Au2CrO2 (P-3m1, trigonal), -0.5% biaxial strain in the (0001) plane by HSE06 → calculated band gap 0.00 eV
TiSi3C4 (P-4m2, tetragonal) by PBEsol → elastic Debye temperature 788.7 K
InAl2Te3 (C2/m) by r2SCAN+D3(BJ) → formation energy -0.44 eV per atom
MgCd2S3 (P-3m1, trigonal), -1.5% biaxial strain in the (0001) plane, other dimensions held by r2SCAN+D4 → energy relative to the unstrained cell 6.067 meV/atom, mean in-plane stress, positive in tension -3.168 GPa
La2RhGa (Amm2, orthorhombic) by PBEsol+DMFT → largest lasting moment of a d shell in the paramagnet 0.000 μB, largest instantaneous moment of a d shell 1.189 μB, mass enhancement of the quasiparticles 1.014
BaCaSb2N2 (P-4m2, tetragonal) by r2SCAN+SOC → volume 22.1 Å³ per atom
Sc2ZrIn (P4/mmm, tetragonal) by PBEsol → calculated band gap 0.00 eV
In2AlNAs2 (P3m1, trigonal) by HSEsol → lowest optical phonon at the zone centre (negative if imaginary) 40.08 cm⁻¹
BeHg4S3Te2 (R3m) by PBEsol → calculated band gap 0.00 eV
Sc3In3Al2N8 (P2/m, monoclinic), -1% uniaxial strain along [010] by PBEsol (remark: without LO-TO splitting) → highest zone-center phonon 659 cm⁻¹
1T-HfS2 (P-3m1) by r2SCAN+D3(BJ) → lattice constant a 3.620 Å, lattice constant c 5.863 Å, density 6.055 g/cm³, mean distance to the nearest neighbour 2.534 Å, shortest distance from Hf to its first shell of neighbours 2.534 Å, longest distance from Hf to its first shell of neighbours 2.534 Å; vs measured: a = 3.635, c = 5.837 Å (octahedral coordination), density 6.03 g/cm³ (hexagonal, theoretical density)
MgZn7S6O2 (P3m1, trigonal) by r2SCAN+D4 → electron effective mass 0.21 electron masses
Pt2S3Te (P3m1, trigonal), +1.5% biaxial strain in the (0001) plane by BEEF-vdW (remark: doubtful: it relaxed to a cell whose proportions differ from the given one's by over 8%) → energy relative to the unstrained cell 4.210 meV/atom, mean in-plane stress, positive in tension 1.961 GPa
Nb4Rh4SbAs3 (P-43m) by PBEsol → bulk modulus 180 GPa
Cu2YBiO6 (R3, rhombohedral) by r²SCAN (remark: doubtful) → hole mass (harmonic mean over directions) 0.828 m_e, largest spin moment on one atom 0.758 μB
δ′-dititanium nitride, -1% biaxial strain in the (001) plane by r²SCAN → volume 12.4 Å³ per atom; vs measured: unstrained Ti2N (I41/amd): volume 12.58 Å³/atom (diffraction)